Computed values

intermetallic Li$_5$ScPd$_6$ (Cmmm) was studied in r2SCAN meta-GGA, where its interband ε2 (3 eV) equals 7.9 and its interband ε2 (5 eV) equals 4.7.
Within r2SCAN meta-GGA, Ca3Y2ScSe6 (C2/m) is found to have a colour CIELAB (L*) of 35, a colour CIELAB (a*) of 21, a colour CIELAB (b*) of -5 and a colour CIELAB (C*) of 21.
C$_3$H$_{16}$As$_2$N$_2$O$_8$ (C2/c) was studied in r2SCAN+rVV10, where its quadrupole coupling size (N) equals 1.29 MHz and its highest NQR line (N) equals 1.10 MHz.
KCuCO$_3$F (Pmc2$_1$) was studied in r2SCAN+U, where its volume equals 12.8 Å³ per atom. Measurements on it find a volume of 12.87 Å³/atom (diffraction).
Within r2SCAN shifted to the HSE06 gap+SOC, InIrF6 (C2/m) is found to have a refractive index at long wavelengths of 1.66, an electronic permittivity of 2.77, a refractive index at 589 nm of 1.69, a birefringence at long wavelengths of 0.144, a birefringence at 589 nm of 0.168 and a Abbe number of 32.
Within r2SCAN meta-GGA, AuTi$_4$C$_2$P (P$\bar{6}$m2) is found to have a mean Bader basin volume (Ti) of 9.0 Å³, a mean Bader basin volume (Au) of 24.2 Å³, a mean Bader basin volume (C) of 13.4 Å³ and a mean Bader basin volume (P) of 18.9 Å³.
KPbScCl$_6$ (potassium lead scandium chloride) (P$\bar{3}$1c) was studied in r2SCAN meta-GGA, where its r2SCAN gap without the coupling equals 4.07 eV.
Within r2SCAN meta-GGA, K$_4$HF$_3$ (Pm$\bar{3}$m) is found to have an energy above hull of 6 meV/atom, a cohesive energy of 3.31 eV/atom and a density of 2.29 g/cm³.
intermetallic La$_2$Zn$_5$Al (Cmcm) was studied in r2SCAN meta-GGA, where its unscreened plasma energy of free electrons equals 2.75 eV, its least unscreened plasma energy over polarisations equals 2.45 eV, its lowest plasmon equals 12.45 eV, its plasmonic quality −ε1/ε2 at 633 nm equals 0.11, its sunlight absorbed by an opaque piece equals 39 % and its daylight through a 10 nm film equals 22 %.
CrSbSe$_2$ (R$\bar{3}$m) was studied in r2SCAN meta-GGA, where its absorption of a small sphere in water (400 to 700 nm) equals 17 μm²/μm³ and its absorption of a small sphere in water (700 to 1350 nm) equals 8.2 μm²/μm³.
FeSbTe (P2$_1$/c) was studied in r2SCAN meta-GGA, where its field gradient Vzz (Te) equals 11.4 ×10²¹ V/m² and its field gradient's asymmetry (Te) equals 0.55.
Within r2SCAN+rVV10, C9H10ClNO2 (P-1) is found to have a shear modulus of 5.3 GPa, a Young's modulus of 14.2 GPa, a Poisson ratio of 0.35, a density of 1.52 g/cm³, a hydrostatic bulk modulus of 13.2 GPa and a universal anisotropy index of 6.1.
Within r2SCAN meta-GGA, intermetallic Fe$_2$Rh$_5$Ir (I4/mmm) is found to have a log moment slope with log volume of 0.75 and a hydrostatic bulk modulus of 254 GPa.
Within r2SCAN+rVV10 shifted to the HSE06 gap, beta-cesium monoantimonide is found to have a refractive index at long wavelengths of 2.77, an electronic permittivity of 7.66, a refractive index at 589 nm of 3.26, a birefringence at long wavelengths of 0.580, a birefringence at 589 nm of 0.702 and an onset of direct absorption at 1 per μm of 1.18 eV.
Within r2SCAN+rVV10, VZrAt$_6$ (P$\bar{3}$1m) is found to have a hole mass (in the ab plane) of 8.9 m_e and a hole mass (along c) of 8.5 m_e.
Within r2SCAN meta-GGA, Ti$_2$PtN (titanium platinum nitride) (R$\bar{3}$m) is found to have a states at the Fermi level of 0.52 per eV per atom.
Within r2SCAN meta-GGA, Hf2Mn3Ni (R-3m) is found to have a quadrupole coupling size (Mn) of 24.8 MHz, a highest NQR line (Mn) of 7.43 MHz, a field gradient Vzz (Ni) of -3.20 ×10²¹ V/m², a field gradient's asymmetry (Ni) of 0.00, a quadrupole coupling size (Ni) of 12.6 MHz and a highest NQR line (Ni) of 6.28 MHz.
intermetallic Ca$_2$Cu$_3$ZnSn$_4$ (P$\bar{4}$m2) was studied in r2SCAN meta-GGA, where its reflectance (450 nm) equals 51 %, its reflectance (550 nm) equals 44 %, its reflectance (633 nm) equals 48 % and its reflectance (650 nm) equals 49 %.
Within r2SCAN meta-GGA, Ir2InAl (P4/mmm) is found to have a formation energy of -0.58 eV per atom.
K$_3$Np$_2$PuS$_6$ (potassium neptunium plutonium sulfide) (C2/m) was studied in r2SCAN+rVV10, where its electrons per atom (filled shells, Pu 5f) equals 5.3, its band centre from the valence band top (filled shells, Pu 5f) equals -0.75 eV, its electrons per atom (filled shells, S 3p) equals 4.7 and its band centre from the valence band top (filled shells, S 3p) equals -3.14 eV.
Within r2SCAN+rVV10, NH$_4$B$_6$PO$_{10}$(OH)$_4$·H$_2$O (P$\bar{1}$) is found to have an elastic constant (C11) of 63.1 GPa, an elastic constant (C12) of 18.8 GPa, an elastic constant (C13) of 15.9 GPa, an elastic constant (C22) of 63.8 GPa, an elastic constant (C23) of 24.8 GPa and an elastic constant (C33) of 62.9 GPa.
Within r2SCAN meta-GGA, intermetallic Ba$_5$SrPt$_3$ (P2/m) is found to have a field gradient Vzz (Sr) of 5.07 ×10²¹ V/m², a field gradient's asymmetry (Sr) of 0.64, a quadrupole coupling size (Sr) of 37.4 MHz and a highest NQR line (Sr) of 6.02 MHz.
intermetallic Rh$_2$PdPt$_3$ (P4/mmm) was studied in r2SCAN meta-GGA, where its Curie Weiss temperature equals 282 K.
Within r2SCAN+rVV10, KCsSiSeS$_2$ (C2/m) is found to have a nearest neighbours (Si–S) of 2.08 Å, a nearest neighbours (Si–Se) of 2.22 Å, a nearest neighbours (K–S) of 3.17 Å and a nearest neighbours (Cs–S) of 3.51 Å.
CsCrSe$_3$ (cesium chromium selenide) (P$\bar{1}$) was studied in r2SCAN+rVV10, where its distance to the next valence band of its spin equals 0.14 eV.
Within r2SCAN+rVV10, Pt$_2$Ba$_6$NBr$_3$ (C2/m) is found to have a resistivity times mean free path along worst axis of 96.7 ×10⁻¹⁶ Ω m².
Within r2SCAN+U, Sc$_2$MnTeO$_8$ (Cmmm) is found to have a bulk modulus of 188 GPa.
Within r2SCAN+rVV10 shifted to the HSE06 gap, RhTeBr (P3m1) is found to have a theoretical onset above band gap of 0.62 eV, an onset of direct absorption at 10 per μm of 2.13 eV, a direct absorption at 589 nm of 7.8 per μm and an efficiency of an ideal solar cell 0.5 μm thick by direct absorption of 13.9 %.
Within r2SCAN+rVV10, C$_{11}$H$_8$N$_2$ (Fdd2) is found to have a formation energy of 0.07 eV per atom.
Within r2SCAN meta-GGA, intermetallic Au$_2$MnSn (P4/mmm) is found to have a mean Bader basin volume (Au) of 22.1 Å³, a mean Bader basin volume (Mn) of 11.8 Å³ and a mean Bader basin volume (Sn) of 19.5 Å³.
intermetallic Mg$_8$NiIn$_5$ (I$\bar{4}$) was studied in r2SCAN meta-GGA, where its states at the Fermi level equals 0.31 per eV per atom.
Ra$_4$CaS$_5$ (radium calcium sulfide) (R$\bar{3}$m) was studied in r2SCAN+rVV10 shifted to the HSE06 gap, where its onset of direct absorption at 1 per μm equals 3.34 eV, its theoretical onset above band gap equals 0.17 eV, its onset of direct absorption at 10 per μm equals 3.87 eV, its direct absorption at 589 nm equals 0.00 per μm and its efficiency of an ideal solar cell 0.5 μm thick by direct absorption equals 1.9 %.